Calculated properties

TiVO₃ (R3̄)
functional: r2SCAN+U
magnetic moment: 0.00 μB/atom

Ca₂SbF₄ (P3̄m1), compare: mixture
functional: LDA
volume in LDA: 15.48 Å³ per atom
formation energy in LDA: -3.559 eV per atom

Na₂BiRuO₆ (R3̄)
functional: r2SCAN
density: 5.69 g/cm³
cohesive energy: 4.06 eV/atom

Li₆SmRh (P4mm)
functional: the Hubbard-I limit (on PBEsol, with multiplets scaled to measurement)
f ion's valence in the Hubbard-I limit: 3
energy to bring an electron from the filled bands into the f shell, in the Hubbard-I limit: 1.2 eV

CsAgRe₂O₈ (P3̄m1)
functional: HSE06
calculated least direct gap: 4.84 eV
calculated band gap with spin-orbit coupling: 4.70 eV
density: 4.51 g/cm³
energy above competing phases: -1 meV/atom

vanadium trichloride (VCl₃) (R3̄c)
functional: r2SCAN+U+rVV10
formation energy: -1.43 eV/atom
lab value: VCl3 (R-3): formation enthalpy = -580.7 kJ/mol (298 K)

LaMnC (P4/nmm)
functional: r2SCAN
remark: the magnetic order is undecided
largest atomic moment: 1.80 μB
magnetisation: 0.38 T
size of the spin polarisation at Fermi level: 28 %
lead of parallel spins over the best other order: 2 meV per magnetic atom

K₂CuAuF₆ (I4/mmm)
functional: r2SCAN
magnetic moment: 0.00 μB/atom

copper(II) telluride (CuTe) (P4₂/mnm)
functional: r2SCAN+rVV10
shear modulus: 31 GPa
Young's modulus: 80 GPa

Mn₅Sb₂F₃₀ (P1̄)
functional: r2SCAN+U
density: 3.92 g/cm³
energy above competing phases: 14 meV/atom

SrLa₄Bi₄Te (I4/mmm)
functional: r2SCAN
density: 7.19 g/cm³
energy above competing phases: 16 meV/atom
cohesive energy: 4.33 eV/atom
states at Fermi level: 0.025 per eV per atom

Ta₃Co₂SiB₂ (Cmcm)
functional: PBE
density: 12.29 g/cm³
cohesive energy: 7.07 eV/atom
states at Fermi level: 0.68 per eV per atom

Si₂B₁₅O₁₃S₉ (P1̄)
functional: r2SCAN+rVV10
volume: 13.2 Å³/atom

FeMoI₄Cl (C2/m)
functional: r2SCAN+U+rVV10
volume: 33.1 Å³/atom

Rb2MnICl3 (I4mm)
functional: r2SCAN+U+rVV10
magnetic moment: 0.00 μB/atom

HSI (P2₁)
functional: r2SCAN+D4
magnetic moment: 0.00 μB/atom